rhombohedral Bi2Se3, 2D slab, 2L / DFT-LDA / calculated band gap Eg: 0.4 eV [observed: Bi2Se3 (tetradymite-type layered, R-3m): optical gap 0.52 eV (few layers, film, 6 layers, optical absorption)]
CGe5 (P-62m, hexagonal), As_C, 16.7% As-doped / DFT (PBEsol) (remark: doubtful) / density of states within about 0.4 eV of the Fermi energy: 0.143 states/eV per atom
Al2GaInO6 (R3, rhombohedral) / DFT (PBE) / volume per atom: 10 Å³/atom
CuCrS2 (R3m), (11-20) surface, 6.9 Å film / SCAN / magnetic moment per atom: 0.8 μ_B/atom
CSi2 (P3m1, trigonal), V_C^× (site 1 of 2), 24-atom host supercell, C-rich regime / DFT (PBE) (remark: doubtful: it includes the strain energy of another functional's geometry) / energy of formation: 0.9 eV
AlMg (Fd-3m, cubic) / DFT (PBEsol) / volume per atom: 19 Å³/atom
C4GeSi4Sn (Cm, monoclinic), In_Si (site 1 of 4), 1 of 12 replaced / optB86b-vdW (remark: doubtful) / density of states within about 0.4 eV of the Fermi energy: 0.049 states/eV per atom
IrNiSi2Ti2 (Pmn21, orthorhombic), (100)-oriented surface, slab thickness = 5.6 Å / DFT-LDA / E_vac − EF: 4.8 eV
GaN2Sc (P3m1, trigonal), (11-20)-oriented surface, slab thickness = 6.8 Å / DFT (PBE) / electron affinity χ: 2.5 eV
α-TiCl3 (R-3), sheet, 1 layer / optB88-vdW / cleavage energy: 0.4 J m-2
As2BaCoMn (I-4m2, tetragonal) / DFT (PBE) (remark: doubtful) / volume per atom: 21 Å³/atom
Au4In2Rb (I4/mcm, tetragonal), (101)-oriented surface, slab thickness = 15.1 Å / r2SCAN+SOC / density of states within about 0.2 eV of the Fermi energy: 0.327 states/eV per atom